WC run on K1 S2 Ti1 (space group #164) finished: Debye temperature from elastic constants = 431.1 K
LDA run on K2MgZnF6 (space group Fm-3m) finished: formation energy per atom = -3.15 eV per atom
PBEsol run on L12 Ag₃Au (space group #221) finished: density of states N(E) averaged over approximately EF ± 0.2 eV = 0.261 states/eV per atom, mean carrier speed at the Fermi energy = 10.78 10⁵ m/s, Hill shear modulus = 35.68 GPa, Young's modulus (Voigt–Reuss–Hill average) = 98.23 GPa, stiffness matrix element C11 = 158.9 GPa, stiffness matrix element C12 = 119.5 GPa
WC run on beta-tin (space group #141), under biaxial strain of +1.6% in the (001) plane finished: frequency of the lowest Γ-point optical mode (negative values denote imaginary frequencies) = 28.95 cm-1
GW (G0W0@PBE) run on KTaO3 (space group Pm-3m), +1.2% biaxial strain in the (001) plane finished: calculated electronic band gap = 3.29 eV [experiment: KTaO3 (Pm-3m): band gap = 3.6 eV (n-type)]
PBEsol run on anti-CdCl2-type Cs2O (space group R-3m), at 3 GPa finished: lattice parameter a = 3.962 Å, cell parameter along the c axis = 18.53 Å, density = 5.571 g/cm^3, avg. NN distance rNN = 2.749 Å, min. Cs–1NN distance = 2.749 Å, longest Cs–X distance (X = first-shell neighbor) = 2.749 Å [experiment: Cs2O (C19 (CdCl2 type), R-3m) at ambient pressure: a = 4.28 Å; Cs2O (hexagonal, R-3m) at ambient pressure: density = 4.65 g/cm³ (298 K)]
PBEsol run on C1 N1 Ta1 V1 (space group #187) finished: mean atomic volume = 11.5 A^3/atom
Vashishta (force field) run on SiO₂ (silica) (space group #9), under 3 GPa pressure finished: mean atomic volume = 13.1 A^3/atom [experiment: SiO2 (Cc) at ambient pressure: volume = 14.74 Å³/atom (diffraction)]